First-principles data

[EV93] tetragonal Sr2MnGe2OS6 (P-42_1m), ferromagnetic: largest atomic spin magnetic moment = 4.292 μ_B
[DFT (PBEsol)] cubic Fe-Pt-Pd compound Fe4PtPd (F-43m), spin arrangement: tetrahedral: electronic density of states near the Fermi level (within about 0.2 eV) = 1.181 states/eV per atom, largest atomic spin magnetic moment = 2.077 μ_B, energy referenced to the calculation started from parallel spins = 191.5 meV per Fe atom
[PET-OMAD-S (machine-learned potential)] Cd4SnSe2Te3 (Imm2): bulk modulus B0 = 56 GPa
[DFT (PBEsol)] TiNb4N5 (C2/m), at 6 GPa: electronic density of states near the Fermi level (within about 0.2 eV) = 0.404 states/eV per atom
[DFT (PBEsol)] tetragonal Ta-Co-Al compound TaCo5Al4 (P4/mmm): average volume per atom = 12 Å^3/atom
[PET-MAD-S 1.6 (machine-learned potential)] Hf6GeAs2 (P-6): average volume per atom = 19 Å^3/atom
[DFT (PBEsol)] cubic strontium platinum fluoride SrPtF6 (Fm-3m), ε_biax = +1.5% in the (001) plane (remark: doubtful): direction-averaged hole mass mh (harmonic mean) = 6.010 m0
[PBEsol+DMFT] orthorhombic titanium chromium antimonide Ti6CrSb2 (Amm2), ε_[001] = -2%, uniaxial: maximum PM-phase persistent d-shell moment = 0.220 μ_B, highest instantaneous on-site magnetic moment of the d electrons = 1.968 μ_B, QP mass enhancement = 1.243
[SevenNet-l3i5+D3(BJ) (machine-learned potential)] CO2 (P42/mnm): average volume per atom = 14 Å^3/atom [experimental value: CO2 (Pa-3): volume = 14.82 Å³/atom (150 K, diffraction)]
[DFT (PBEsol)] monoclinic Hf-Pt-Ni compound Hf2PtNi (P2_1/m): average volume per atom = 17 Å^3/atom
[MS-PBEl] cubic Ta-Cu compound TaCu3 (Fm-3m) (remark: doubtful: it includes the strain energy of another functional's geometry): E_f = 0.1 eV/atom
[r²SCANh] monoclinic GaSb2Se (C2/m), initial space group C2/m: computed bandgap = 0.7 eV
[DFT (r2SCAN)] hexagonal Sr-In compound Sr2In (P-62m): E_f = -0.4 eV/atom
[DFT (PBEsol)] monoclinic HFeOSe (Pm), ε_biax = -2% in the (010) plane: electronic density of states near the Fermi level (within about 0.2 eV) = 0.475 states/eV per atom, largest atomic spin magnetic moment = 2.792 μ_B, strain-induced change in total energy = 2.792 meV per atom, half-trace of the in-plane stress tensor (compression negative) = -1.681 GPa
[DFT (PBEsol)] tetragonal cesium sodium bismuth selenide CsNa2BiSe4 (I-42m): Voigt–Reuss–Hill shear modulus = 6.32 GPa, isotropic Young's modulus in the Voigt–Reuss–Hill (VRH) scheme = 16.91 GPa, second-order elastic constant C11 = 36.20 GPa, second-order elastic constant C12 = 18.75 GPa, second-order elastic constant C13 = 10.23 GPa
[DFT (PBEsol)] K2VCl5Br (I4mm): electronic density of states near the Fermi level (within about 0.2 eV) = 0.696 states/eV per atom, DOS spin polarization near EF = 100 %, largest atomic spin magnetic moment = 1.001 μ_B
[MN15-L] V2C (P-3m1) (remark: doubtful): mean carrier speed at the Fermi energy = 2.439 10⁵ m/s
[hybrid DFT (HSE06)] tetragonal Cd-Mn-Pd compound Cd4MnPd5 (P4/mmm), without spin polarization (remark: doubtful: the cell isn't fully relaxed): computed bandgap = 0.0 eV
[rev-vdW-DF2] GaAlSe3 (Cmc21), +2% uniaxial strain along [001]: average volume per atom = 24 Å^3/atom
[r²SCAN+D3(BJ)] tetragonal CHN (I4mm): electron effective mass m* = 1.01 m0
[DFT (PBEsol)] hexagonal Cu-In-Sn compound Cu9InSn2 (P-6m2), at the lattice parameters of Ag9InSn2: average distance from each atom to its closest neighbor = 2.535 Å, average nearest-neighbor distance at the 12-coordinate Cu site = 2.853 Å
[DFT (r2SCAN)] triclinic AgAlIBr3 (P1): average volume per atom = 35 Å^3/atom
[DFT (PBEsol)] tetragonal HfFeBC (P4/nmm) (remark: not the ground state; without LO-TO splitting): highest-frequency Γ mode without LO–TO splitting = 1056 cm^-1
[MACE-MPA-0 (machine-learned potential)] tetragonal La2AsBi (P4/mmm): E_f = -1.2 eV/atom